* rhombohedral MgHfO$_{3}$ (space group R3m): PW91 calculated band gap 2.00 eV
* Janus SnSSe, -1.2% biaxial strain in the (0001) plane: LDA calculated band gap 0.58 eV [experiment: SnSSe (alloy, P-3m1): band gap 1.59 eV (nanostructure, diffuse reflectance)]